First-principles data

Within r²SCAN+rVV10, GaCuGeS₄ in I4̄, no. 82 is found to have a mass per unit volume of 4.01 g/cm3, a formation energy ΔEcp relative to the most competing phases of -6 meV atom⁻¹ and an atomisation energy per atom of 3.95 eV atom⁻¹. Experiment gives GaCuGeS4 (tetragonal) a density of 3.83 g/cm³ (directly measured).

HfY₂O₅ in Cmcm, no. 63 (temperature: 300, mass of: Hf, mass: 88.9) was studied in Boltzmann equation in the hybrid HSE06, with Hf's mass set to 88.9, where its average κL at 300 K (HSE06 BTE, one element's mass modified) equals 12.56 W m-1 K-1, its largest eigenvalue of the κl tensor at 300 K (Peierls–Boltzmann equation, HSE06, mass of one species rescaled) equals 15.13 W m-1 K-1, its lowest directional κL at 300 K from the HSE06 phonon Boltzmann transport equation with one element's mass modified equals 9.67 W m-1 K-1, its HSE06 BTE anisotropy factor of κ_lat (max/min over directions) at T = 300 K with the mass of one atomic species changed equals 1.56, its average κL without isotope scattering at 300 K (HSE06 BTE, one element's mass modified) equals 12.57 W m-1 K-1 and its phonon ⟨Γ/ω⟩ at 300 K (HSE06, BTE, modified mass for one element) equals 1.65 %.

Li3RuO4 in P2/c was studied in r²SCAN, where its TDDFT absorption depth at 30.4 nm equals 18.5 nm, its TDDFT absorption depth at 58.4 nm equals 6.2 nm, its TDDFT reflectance at 30.4 nm equals 0.98 % and its TDDFT reflectance at 58.4 nm equals 17.6 %.

Within r²SCAN, the ordered W₀.₅Mo₀.₅(130) surface in Cmmm, no. 65 is found to have a surface formation energy of 3.57 J/m².

Within r²SCAN, from the optical spectrum, Ga₅NiLu₃ in P6̄2m, no. 189 is found to have a free-carrier plasma energy of 3.04 eV.

Fe2P-type Mn2P in P-62m was studied in r²SCAN, where its calculated electronic band gap equals 0.00 eV. In experiments on Mn2P (P-62m), the band gap is 0 eV (a metal, no gap).

Ti₄Tl₂O₉ in C2/m, no. 12 (gap: HSE06, wavelength: 589, thickness: 500) was studied in r²SCAN with independent particles and HSE06's gap, at long wavelengths, where its zero-frequency IPA refractive index n(0) equals 2.25 and its static birefringence Δn (IPA) equals 0.101.

the manganese titanate-II(112̄6) surface was studied in r²SCAN+U, where its surface formation energy equals 1.35 J/m².